First-principles data

formula; space group; case; functional; remark; calculated bandgap [eV]; measured
tetragonal PbGeAs2; No. 115; -; PBEsol+D3; -; 0.00; -
hexagonal tungsten carbide; No. 187; -1.5% equibiaxial strain in (11-20); r2SCAN+SOC; -; 0.00; unstrained WC (P-6m2): band gap 0 eV (a metal, no gap)
Pb3S2Te; P-3m1; -; HSE06 hybrid DFT; -; 0.78; -
LaAu4Ag; F-43m; -; DFT (PBEsol); -; 0.00; -
trigonal CdZrF6 (cadmium hexafluorozirconate); No. 163; -; DFT (PBEsol); -; 5.84; -
trigonal PbCd5S3Se3; No. 156; lattice parameters set to Cd5HgS3Se3 values; HSE06@PBE; -; 1.61; -
SnSc2Te4; I-4m2; -; vdW-DF-cx; -; 0.23; -
monoclinic Al4InYSc6N12; No. 8; -; GW (G0W0@r2SCAN); -; 3.34; -
chalcopyrite zinc silicon arsenide; No. 122; -; HSE06 hybrid DFT; -; 1.82; band gap 1.7 eV
orthorhombic Hg3BeSeTe3; No. 38; -; B3PW91; -; 0.84; -
hexagonal SnFe3Se2; No. 194; -; HSE06 hybrid DFT; -; 0.00; -
trigonal V3NbCN3; No. 156; lattice parameters set to NbMo3CN3 values; TPSS; -; 0.00; -
rhombohedral Mn2Cl2BrI; No. 160; -; HSE06 hybrid DFT; -; 2.91; -
hexagonal PbS (lead(II) sulfide); No. 186; -; r2SCAN0; -; 1.64; PbS (rock salt): band gap 0.4 eV (end member of PbS-SrS alloy series)
triclinic C10H6Se2; No. 2; -; HSE06+D3; -; 3.11; -
orthorhombic CO2 (carbon dioxide); No. 60; at a pressure of 1.5 GPa; HSE06+D3; -; 8.45; -
rhombohedral AlIn4N4As; No. 160; uniaxially strained by -2.4% along [0001]; HSE06 hybrid DFT; -; 0.00; -
monoclinic Sn4CdMgO6; No. 6; +2% (001) biaxial strain, out-of-plane dimension fixed; rev-vdW-DF2; -; 0.70; -
orthorhombic TaLa3S7; No. 63; +3% equibiaxial strain in (001); M06-2X; -; 4.38; -
triclinic InCdZnNaS4; No. 1; P1 configuration, 60% heteroatomic pairs; DFT (PBEsol); doubtful: it relaxed to a cell whose proportions differ from the given one's by over 8%; 0.77; -
orthorhombic BaBF5; No. 31; -; r2SCAN meta-GGA; -; 8.72; -
trigonal Pd2PtFe; No. 156; two-up, two-down spin sequence; DFT (PBEsol); -; 0.00; -
tetragonal Cu3MoTi4; No. 123; -2.4% strain along [100], no Poisson relaxation; DFT (PBEsol); -; 0.00; -
orthorhombic PbV3C; No. 63; at a pressure of 16 GPa; r2SCAN meta-GGA; -; 0.00; -
Cs2SiAsP; Ima2; -; AM05; -; 1.16; -
monoclinic InB3N3Sb; No. 8; -; HSE12s; doubtful: it relaxed to a cell whose proportions differ from the given one's by over 8%; 0.00; -
monoclinic AuLiH2S2; No. 6; -; PBE0; -; 2.29; -
K2PtI3Br; Amm2; -; PBE0; -; 2.89; -
rhombohedral SnZnCl6; No. 148; +1.5% equibiaxial strain in (0001); DSH; -; 4.09; -
Hf3Zr2MnGaSb2; Amm2; no spin; DFT-LDA; -; 0.00; -
CuCrO2; P63/mmc; -0.75% biaxial strain in the (0001) plane; HSE06 hybrid DFT; -; 3.09; unstrained CuCrO2 (R-3m): band gap 3.2 eV
monoclinic CdMgCa2Sr2P4; No. 8; uniaxially strained by +1% along [100]; GW (G0W0@HSE06); -; 2.20; -